| Crystal | Space group | Case | Functional | Remark | Result | observed |
|---|---|---|---|---|---|---|
| LiAlSe2 | P-4m2 | - | DFT (r2SCAN) | - | volume 22.9 Å³ per atom | - |
| Ba₂Ag₂Se₃ | P1̄ | Ni_Ag (site 2 of 2), substitution level 1/8 | hybrid DFT (HSE06) | - | substitution energy 0.06 eV | - |
| Ti₅Pd | P4/mmm | - | BLYP | doubtful: it includes the strain energy of another functional's geometry | formation energy -0.18 eV per atom | - |
| Sn2ZnO3 | Pmn21 | sheet, 1 layer | DFT (r2SCAN) | - | ionization potential 5.49 eV | - |
| BaGaP₂O₈ | C2/m | Pᵢ[0], 36-atom simulation cell, with respect to the elemental phases | DFT-PBEsol | - | formation energy -4.53 eV | - |
| (100)-oriented SrMg₂InSn surface | I4mm | slab thickness = 11.7 Å | AM05 | - | density of states within about 0.2 eV of the Fermi level 0.317 states/eV per atom | - |
| InAl4As4Sb | R3m | (11-20) surface, 8.3 Å film | DFT-PBEsol | - | surface energy 0.65 J/m² | - |
| CuGeO3 | P21/c | (010) surface, 10.1 Å film | PBEsol+DMFT | - | computed band gap 3.22 eV | bulk CuGeO3 (orthorhombic chain germanate, Pmma): band gap = 3.5 eV (optical absorption) |